Simulation summary

compound  symmetry  case  method  remark  result  lab value
K4BN2Cl  No. 194  -  r2SCAN meta-GGA  -  calculated direct gap Eg^dir 0.98 eV  -
AlBe15Sb5O28  No. 160  -  r2SCAN meta-GGA  -  net magnetization 0.00 μB/atom  -
Al10Ga3O17  No. 2  -  r2SCAN meta-GGA  -  crystallographic density Dx 3.96 g/cc; formation energy with respect to competing phases 108 meV atom⁻¹; cohesive energy per atom 5.97 eV per atom; N(EF) 0.02 per eV per atom  -
Sn5GaSr  No. 8  -  r2SCAN meta-GGA  -  calculated band gap 0.00 eV  -
BaS2 (barium disulfide)  No. 140  element: Ba  r2SCAN, harmonic  -  lowest optical phonon frequency ω_opt(Γ) in r2SCAN (< 0 if imaginary) 49 cm-1; highest q = 0 phonon frequency from the analytic part of the r2SCAN dynamical matrix 482 cm-1; lowest phonon frequency at cell-doubling wave vectors from r2SCAN (negative values denote imaginary modes) 37 cm-1; frequency of the most unstable phonon mode from r2SCAN (negative, or 0 if all modes are stable) 0 cm-1; upper limit of the r2SCAN phonon spectrum 482 cm-1; ⟨ωph⟩ (r2SCAN) 166 cm-1  BaS2 (C2/c): highest zone-centre phonon 474 cm⁻¹ (nanostructure, Raman)
GaIn2FeO6  No. 51  -  r2SCAN+U+rVV10  -  ΔEf -1.94 eV per atom  -
Cr4Cu8Ge7O24  No. 10  -  r2SCAN+U  -  mean atomic volume 11.7 Å3/atom  -
Ru4Ti3Sr2K6TeO24  No. 166  -  HSE06 hybrid DFT  -  calculated band gap 0.51 eV  -
V2DyO4  No. 109  -  a study of an altermagnet's splitting in HSE06 (with r2SCAN+U's k-mesh correction)  from a coarse k-mesh  mean AM spin splitting at the HSE06 level 0.104 eV  -
CaMgO2  P21/c  -  r2SCAN meta-GGA  -  net magnetization 0.00 μB/atom  -
B29P  No. 1  ISPIN = 1  r2SCAN meta-GGA  -  K0 197 GPa  -
ArSe2  No. 191  -  r2SCAN+rVV10  -  ΔEf 0.14 eV per atom  -
CoFe3LuB  No. 191  -  r2SCAN meta-GGA  -  shear modulus G 84 GPa; Young modulus 213 GPa  -
BaCaRe2O6  Pmc21  -  HSE06 hybrid DFT  -  net magnetization 0.00 μB/atom  -
Li3PO4 (lithium orthophosphate)  No. 218  (110) surface  r2SCAN meta-GGA  -  ionization potential 5.58 eV  -
GaC3N5  No. 59  -  r2SCAN+rVV10  -  net magnetization 0.00 μB/atom  -